Computed values

crystal	space group	functional	remark	result	lab value
B31 NiSi	-	vdW-DF2	-	lattice constant a 5.317 angstrom; b 3.416 angstrom; c 5.848 angstrom	a = 5.175, b = 3.332, c = 5.609 Å (diffraction, on the paper's own axes)
ε-Cu3Sn	Cmcm, no. 63	r²SCAN	-	E_form 0.03 eV per atom	Cu3Sn (phase not stated): formation enthalpy = -8 kcal/mol, or -0.087 eV/atom (298 K)
hcp Tm	P6_3/mmc, no. 194	r²SCAN	4f moments left out	magnetic moment 0.60 μB/atom	saturation moment per atom = 7.14 μB
Al3 Pt2	P-3m1, no. 164	HSE	-	lattice constant a 4.220 angstrom; c 5.159 angstrom	a = 4.207, c = 5.173 Å (Ni2Al3 type, powder XRD with LaB6 standard)
rutile IrO2	-	MS2	-	E_form -0.77 eV per atom	formation enthalpy = -249.4 kJ/mol (tetragonal, 298 K)
hübnerite (MnWO4)	-	LDA	-	E_form -2.17 eV per atom	formation enthalpy = -1305 kJ/mol (monoclinic, 298 K)
hexagonal Sc3In	P6_3/mmc, no. 194	revTPSS	-	spin moment per Sc atom 0.33 μ_B	ordered moment = 0.051 μB (for Sc, magnetisation)
zinc-blende CdS	F-43m	BEEF-vdW	-	G_iso 16.2 GPa; isotropic Young's modulus 43.9 GPa; isotropic Poisson's ratio 0.354; elastic modulus C11 62.2 GPa; elastic modulus C12 43.9 GPa; elastic modulus C13 43.9 GPa	CdS (P63mc): Young's modulus = 41 GPa (polycrystal, 298 K), Poisson's ratio = 0.364 (isotropic average of measured elastic constants); CdS (hexagonal, P63mc): shear modulus = 15 GPa (293 K, polycrystal average from single-crystal data)
scheelite-type BaMoO4	-	rVV10	-	E_form -2.76 eV per atom	formation enthalpy = -370 kcal/mol, or -2.67 eV/atom (298 K)
α-NbO2	I4_1/a, no. 88	vdW-DF3-opt2	-	lattice constant a 13.695 angstrom; c 6.023 angstrom	a = 13.71, c = 5.985 Å (tetragonal, superstructure cell of rutile type)
delafossite CoPdO2	R-3m, no. 166	vdW-DF3-opt2	-	E_form -1.02 eV per atom	-
alpha-MnSO4	-	r²SCAN	-	atomization energy per atom 4.62 eV per atom	-
CsOs2O6	Fd-3m	RPBE	-	atomic volume 15.3 Å^3/atom	-
As2 Eu1 In2	P6_3/mmc, no. 194	B3LYP	-	spin moment per Eu atom 6.93 μ_B	-
RbBi2	Fd-3m	PBE0	-	atomic volume 37.2 Å^3/atom	-
zero-dimensional perovskite Cs4PbBr6	R-3c, no. 167	RPBE	-	calculated Eg 4.02 eV	optical gap = 3.94 eV (single crystal, 295 K, optical absorption)
Al2 Ni1 Y1	Cmcm, no. 63	PBE+D3	-	lattice constant a 4.023 angstrom; b 10.100 angstrom; c 6.794 angstrom	-
Bi1 I1 Te1	P3m1, no. 156	revPBE	it relaxed far from the starting structure; the highest of several in any direction	νLO(Γ) 143 cm⁻¹	-
orthorhombic Al2W3O12	-	PET-OMat, Reuss's bound at 300 K, on a structure that the potential relaxed and DFT didn't	-	bulk elastic modulus 66 GPa	-
Y-124 (Ba2YCu4O8)	-	rVV10	-	E_form -1.87 eV per atom	-
CsB3O5	P212121	r2SCAN0	-	atomic volume 13.5 Å^3/atom	volume = 13.35 Å³/atom (diffraction)
Cu3Au-type CrPt3	-	RPBE	-	magnetic moment 0.68 μB/atom	saturation moment per atom = 0.545 μB (Cu3Au type, 0 K, ordered state)
wurtzite-derived Zn2PN3	-	LDA	-	lattice constant a 9.201 angstrom; b 5.369 angstrom; c 4.900 angstrom	a = 9.378, b = 5.477, c = 4.924 Å (powder X-ray diffraction, on the paper's own axes)
defect chalcopyrite HgIn2Se4	-	r²SCAN	-	E_form -0.59 eV per atom	-